DFT results

PET-OMat-S (machine-learned potential) run on In2S in Cmcm, -3% (001) biaxial strain finished: volume = 25 Å³/atom
TM run on CrFe2Ir9 in P-3m1 finished: mean density of states in a window of roughly ±0.4 eV centred on EF = 0.967 states/eV per atom, near-EF spin polarization = 27.95 %, largest atomic spin magnetic moment = 2.830 μ_B
r2SCAN run on Cd4MnSe2Te3 in Imm2 (remark: not the ground state) finished: a = 4.500 Å, lattice parameter b = 4.501 Å, c-axis length = 31.52 Å, ρ_calc = 5.438 g/cm^3, mean distance to the closest neighbouring atom = 2.725 Å
PBEsol run on KLiZnS2 in I-4m2 finished: min. optical phonon freq. at Γ (imag. as negative) = 82.01 cm-1, mean κ_lat (T = 300 K) = 2.800 W/mK, lattice thermal conductivity κ⊥ (normal to c) at 300 K = 3.557 W/mK, lattice contribution to the c-axis thermal conductivity at 300 K = 1.286 W/mK, directionally averaged lattice thermal conductivity at 300 K without isotope scattering = 2.852 W/mK
LDA run on NaInSiF6 in P312 finished: theoretical minimum vertical band gap = 4.418 eV
PET-OMat-S (machine-learned potential) run on Nb2As in I4/mmm (remark: doubtful: the cell is unstable against strain in DFT) finished: elastic stiffness c11 = 148.7 GPa, elastic stiffness c12 = 191.8 GPa, elastic stiffness c13 = 145.9 GPa, elastic stiffness c33 = 301.9 GPa, elastic stiffness c44 = 55.38 GPa
PBEsol run on RaS2 in C2/c (remark: without LO-TO splitting) finished: ω_max(Γ) = 456 cm-1
HSE06 run on Sn2AsSe in R-3m, on the lattice of Sn2AsTe (remark: doubtful) finished: average vF = 6.703 10⁵ m/s
r2SCAN+D3(BJ) run on 2H-NbSe2 in P63/mmc, +3% shear strain between [1-100] and [0001] finished: theoretical band gap = 0.0 eV [expt.: unstrained NbSe2 (P63/mmc): band gap = 0 eV (a metal, no gap)]
MS2 run on Ti2WIn in P4/mmm finished: theoretical band gap = 0.0 eV
r2SCAN+D3(BJ) run on Ba3In2WO9 in P-3m1 finished: ΔHf = -2.7 eV per atom
PBEsol run on SrIn5 in P6/mmm, [11-20]–[0001] shear strain: +1.12% finished: min. optical phonon freq. at Γ (imag. as negative) = 34.36 cm-1
HISS run on In4PNSb2 in Amm2 finished: mean density of states in a window of roughly ±0.2 eV centred on EF = 0.126 states/eV per atom
PBEsol run on C40 CrSi2 finished: min. optical phonon freq. at Γ (imag. as negative) = 205.4 cm-1, mean κ_lat (T = 300 K) = 25.30 W/mK, lattice thermal conductivity κ⊥ (normal to c) at 300 K = 22.63 W/mK, lattice contribution to the c-axis thermal conductivity at 300 K = 30.63 W/mK, directionally averaged lattice thermal conductivity at 300 K without isotope scattering = 26.78 W/mK [expt.: thermal conductivity = 6.28 W/(m K), thermal conductivity = 10.5 W/(m K) (single crystal, in the basal plane, 300 K, less the electrons' part), thermal conductivity = 14.5 W/(m K) (single crystal, along c, 300 K, less the electrons' part)]
HISS+SOC run on Cs3AuI2 in I4/mmm finished: elastic Debye temperature θD = 88.30 K
r2SCAN run on GaAlO3 in Cm finished: frequency of the highest optical mode at Γ in the computed cell = 861.3 cm-1
HSE06 run on Pb3GeO6 in R-3 finished: theoretical minimum vertical band gap = 2.080 eV
HSE06 run on ZrV2Ga4 in I4/mmm finished: ΔHf = -0.5 eV per atom
PBEsol run on LuInSb2O8 in Cm finished: min. optical phonon freq. at Γ (imag. as negative) = 74.79 cm-1, average ε∞ = 4.070, isotropically averaged refractive index n(λ → ∞) = 2.017
PBEsol run on TiPtGe in P6_3mc finished: mean density of states in a window of roughly ±0.2 eV centred on EF = 0.336 states/eV per atom, shear modulus (VRH average) = 59.27 GPa, VRH Young's modulus = 157.9 GPa, elastic stiffness c11 = 293.3 GPa, elastic stiffness c12 = 171.8 GPa, elastic stiffness c13 = 100.6 GPa
mBJ run on ordered Mg0.5Zn0.5O in I4_1/amd, -1.6% uniaxial strain parallel to [001] finished: theoretical minimum vertical band gap = 5.345 eV [expt.: Mg0.5Zn0.5O (alloy, P63mc): band gap = 4.5 eV (film)]
PET-OMat-S (machine-learned potential) run on La4Ga3Si5 in Cm finished: ΔHf = -0.7 eV per atom
HSE06+D3(BJ) run on Ti2ZrS4Se2 in P3m1, -1% (0001) biaxial strain (remark: doubtful) finished: theoretical band gap = 0.3 eV
r2SCAN run on Zr2Te in P6_3/mmc, in the Zr2Se lattice finished: mean distance to the closest neighbouring atom = 2.833 Å, Te-site bond length averaged over the 6 nearest neighbours = 2.833 Å
PBEsol run on Ta2Pd3Ag in P4mm finished: volume = 16 Å³/atom
PET-OMat-S (machine-learned potential) run on TaZrVN3 in P3 (remark: without LO-TO splitting) finished: ω_max(Γ) = 665 cm-1
r2SCAN run on ordered Ga0.2Al0.8N in Imm2 finished: min. optical phonon freq. at Γ (imag. as negative) = 162.3 cm-1, mean κ_lat (T = 300 K) = 109.9 W/mK, directionally averaged lattice thermal conductivity at 300 K without isotope scattering = 113.5 W/mK
r2SCAN+D3(BJ)-ATM run on K2NaRbAg2Bi2 in Pm finished: average electron effective mass = 0.21 m_e
r2SCAN run on LiCa2PSe in P4/mmm finished: volume = 26 Å³/atom
AM05 run on SrRhP in P-6m2 finished: ΔHf = -0.9 eV per atom
DD-r2SCANH run on YTaO4 in I4_1/amd finished: theoretical band gap = 7.1 eV [expt.: YTaO4 (phase not stated): optical gap = 5.1 eV (undoped, absorption and luminescence spectra)]
PBEsol run on ordered ZnS0.25Te0.75 in I-42m finished: elastic stiffness c33 = 77.82 GPa, elastic stiffness c44 = 35.46 GPa, ν_VRH = 0.297, polycrystalline P-wave velocity = 4.061 km s⁻¹, aggregate shear-wave velocity VS = 2.182 km s⁻¹, elastic Debye temperature θD = 246.5 K